DFT results

compound, symmetry, case, expt., theory, remark, result
In2Ga3As2Bi3, No. 44, "biaxial ε_∥ = +0.75%, (001) plane", -, SOGGA, -, theoretical band-gap energy 0.00 eV
AgCu3Al3, No. 160, -, -, MACE-MPA-0 (machine-learned potential), -, formation enthalpy -0.02 eV/atom
PtGa, No. 166, -, "PtGa (P213): formation enthalpy = -114.6 kJ/mol (298 K, direct synthesis calorimetry)", LDA, -, formation enthalpy -0.52 eV/atom
HfZr3Sb2As2, No. 156, -, -, SevenNet-0 (machine-learned potential), -, K_0 96 GPa
1T-TiSeS, P3m1, -, -, SCAN, -, "near-Fermi-level density of states (DOS, window half-width ≈ 0.2 eV) 0.162 states/eV per atom; average Fermi velocity 2.724 10⁵ m/s"
MnPd2Ga, No. 225, -, "formation enthalpy = -218 kJ/mol, or -0.565 eV/atom (L21)", AM05, doubtful: it includes the strain energy of another functional's geometry, formation enthalpy -0.43 eV/atom
Cu2Cr3NbS8, No. 166, -, -, LDA, -, theoretical band-gap energy 0.00 eV
Au2Nb2SeS5, No. 8, -, -, LAK, -, theoretical band-gap energy 0.00 eV